With r²SCAN, we obtain for SrTa₂O₄ in Pmmn, no. 59 an average volume per atom of 13.3 Å³ per atom.
Calculations on ordered In₀.₈₇₅Al₀.₁₂₅As in P2₁3, no. 198 with r2SCAN+rVV10 yield an average volume per atom of 27.4 Å³ per atom.
With r²SCAN, we obtain for ordered Hf₀.₇₅Zr₂.₂₅O in R32, no. 155 an average volume per atom of 17.8 Å³ per atom.
With HSE, we obtain for SrLa₂Sc₂Al₂SiO₁₂ in I4₁/acd, no. 142 an average volume per atom of 12.7 Å³ per atom.
In the lab, Sr4(CN2)N2 (Pnma) shows a volume of 18.72 Å³/atom (150 K, diffraction). With r2SCAN+rVV10, we obtain for Sr4(CN2)N2 in Pnma an average volume per atom of 18.4 Å³ per atom.
Calculations on Rb₂(NO₂)Br in Amm2, no. 38 with HSE06+D3 yield an average volume per atom of 23.0 Å³ per atom.
Calculations on ScHf6Sn2N6 in P-3m1 with r²SCAN yield an average volume per atom of 13.8 Å³ per atom.
With r²SCAN, we obtain for Bi₃RuNb₁₂O₃₆ in Pm, no. 6 an average volume per atom of 12.7 Å³ per atom.
With r2SCAN+U, we obtain for InVI₃ in Cmcm, no. 63 an average volume per atom of 35.1 Å³ per atom.
Calculations on TaNi2Ru in Cmcm with GGA-PBEsol yield an average volume per atom of 12.7 Å³ per atom.
Calculations on YPt in P6₃/mmc, no. 194 with r²SCAN yield an average volume per atom of 23.5 Å³ per atom.
Experimentally, FeAs2 (Pnnm) has a volume of 15.23 Å³/atom (diffraction). Calculations on FeAs2 in Pnnm with r2SCAN+rVV10 yield an average volume per atom of 15.0 Å³ per atom.
With r²SCAN, we obtain for RbAuO in I4/mmm, no. 139 an average volume per atom of 24.1 Å³ per atom.
With MS2, we obtain for double perovskite Sr2AlTaO6 in Fm-3m an average volume per atom of 11.7 Å³ per atom.
In experiments on Ca2GeO4 (Pnma), the volume is 14.46 Å³/atom (295 K, diffraction). With r2SCAN+rVV10, we obtain for K2NiF4-type Ca₂GeO₄ an average volume per atom of 11.5 Å³ per atom.
In experiments on Ga2S3 (Cc), the volume is 21.34 Å³/atom (294 K, diffraction). Calculations on Ga₂S₃ in I4₁md, no. 109 with r²SCAN yield an average volume per atom of 24.5 Å³ per atom.
With r2SCAN+rVV10, we obtain for CaAgSF in R-3m, no. 166 an average volume per atom of 17.8 Å³ per atom.
Calculations on TiTa₂Au₂C₂ in R-3m, no. 166 with r²SCAN yield an average volume per atom of 14.0 Å³ per atom.
Calculations on Re4RuC3 in P-6m2 with r²SCAN yield an average volume per atom of 11.1 Å³ per atom.
Calculations on Hf₃ZnC₂Bi in C2/m, no. 12 with r²SCAN yield an average volume per atom of 17.0 Å³ per atom.
With r²SCAN, we obtain for Hf₅O₉S in P2₁/c, no. 14 an average volume per atom of 12.2 Å³ per atom.
As measured, BiSbO4 (C2/c) has a volume of 12.86 Å³/atom (293 K, diffraction). Calculations on BiSbO₄ in Pnna, no. 52 with r²SCAN yield an average volume per atom of 13.5 Å³ per atom.
Calculations on Pb₃ZrTi₂O₉ in Pmm2, no. 25 with r²SCAN yield an average volume per atom of 13.6 Å³ per atom.
Calculations on Si₃O₆S in P2₁, no. 4 with r²SCAN yield an average volume per atom of 16.8 Å³ per atom.
With r²SCAN, we obtain for CsHf₃B₉ in P6/mmm, no. 191 an average volume per atom of 12.5 Å³ per atom.
Calculations on Li2CdSe2 in Pmn21 with r2SCAN+rVV10 yield an average volume per atom of 22.3 Å³ per atom.
Calculations on Sc₂NiGe₆ in C2/m, no. 12 with r²SCAN yield an average volume per atom of 17.4 Å³ per atom.
Calculations on B₃ON₂F in Pnma, no. 62 with r2SCAN+rVV10 yield an average volume per atom of 9.4 Å³ per atom.
With r2SCAN+rVV10, we obtain for Ag2CdGeS4 in Pc an average volume per atom of 22.7 Å³ per atom.
Calculations on Cs₃Mg₂F₇ in I4/mmm, no. 139 with r2SCAN+rVV10 yield an average volume per atom of 16.5 Å³ per atom.
With r2SCAN+rVV10, we obtain for RbAsS₆ in P2₁/m, no. 11 an average volume per atom of 26.9 Å³ per atom.
Experiment gives Ba0.5Ca0.5Ga2O4 (Imm2) a volume of 14.01 Å³/atom (293 K, diffraction). Calculations on ordered Ba₀.₅Ca₀.₅Ga₂O₄ in Imm2, no. 44 with r²SCAN yield an average volume per atom of 14.0 Å³ per atom.